First-principles data

compound, space group, system, theory, remark, result, measured
Li2TaOsO6, R3, -, LAK, -, maximum local spin moment 2.276 μB, -
tetragonal Hg₂TiMnO₆, P4/mmm, -, PBE+U, -, maximum local spin moment 3.253 μB, -
monoclinic VFeP₂S₆, C2, under 2 GPa, DFT-r2SCAN, -, maximum local spin moment 3.243 μB, -
rhombohedral MnSnO₃, R3̄, cell parameters taken from MnGeO₃, mBJ, -, maximum local spin moment 4.469 μB, -
rhombohedral CrCl₃, R3̄, -, DFT-r2SCAN, -, maximum local spin moment 2.776 μB, "ordered moment = 2.86 μB (for Cr, at 5.5 K, by neutron diffraction, on a single crystal)"
Ge₂MoCrTe₆, -, atomically thin sheet, DFT-PBE, -, maximum local spin moment 3.149 μB, -
rhombohedral MgCo₄O₈, R3m, -, DFT-r2SCAN, -, maximum local spin moment 2.843 μB, -
Fe2OF3, Cmcm, +0.5% biaxial strain in the (001) plane, DFT-PBE, not the ground state, maximum local spin moment 3.952 μB; E_strain 0.121 meV per atom; mean in-plane stress σ∥ (positive = tensile) 0.724 GPa, -
LiMnAs, P4/nmm, "+1% biaxial strain in the (001) plane, other dimensions held", DFT-PBEsol, -, maximum local spin moment 3.395 μB; E_strain 1.031 meV per atom; mean in-plane stress σ∥ (positive = tensile) 1.210 GPa, "unstrained LiMnAs (tetragonal, antiferromagnetic, P4/nmm): ordered moment = 3.72 μB (for Mn, 1.6 K, neutron powder diffraction)"
orthorhombic CdZnFe₄O₈, Pmmn, -, DFT-r2SCAN, -, maximum local spin moment 4.100 μB, -
trigonal MnCu₃Ni₂O₆, P3̄m1, -, PBE+U, -, maximum local spin moment 4.120 μB, -
rutile MnO₂, -, -, LDA+U, -, maximum local spin moment 2.881 μB, "ordered moment = 2.34 μB (rutile, for Mn, neutron scattering)"
monoclinic CrI₂, P2₁, -1% axial strain in the [100] direction, PBE+D3(BJ), -, maximum local spin moment 3.381 μB; E_strain 0.633 meV per atom; σ_uniaxial (tensile > 0) -0.581 GPa, "unstrained CrI2 (Cmc21): ordered moment = 2.95 μB (for Cr, 8 K, time-of-flight neutron powder diffraction)"
LaSc2RuO6, R3, -, vdW-DF-cx, -, maximum local spin moment 0.761 μB, -
rhombohedral La₂FeAlO₆, R3̄, -, DFT-PBEsol, -, maximum local spin moment 3.919 μB, -
ilmenite-type MnGeO₃, -, +1% axial strain in the [0001] direction, DFT-PBEsol, -, maximum local spin moment 4.279 μB; E_strain 0.570 meV per atom; σ_uniaxial (tensile > 0) 1.939 GPa, "unstrained MnGeO3 (R-3): ordered moment = 4.6 μB (for Mn, 4.2 K, time-of-flight neutron powder diffraction)"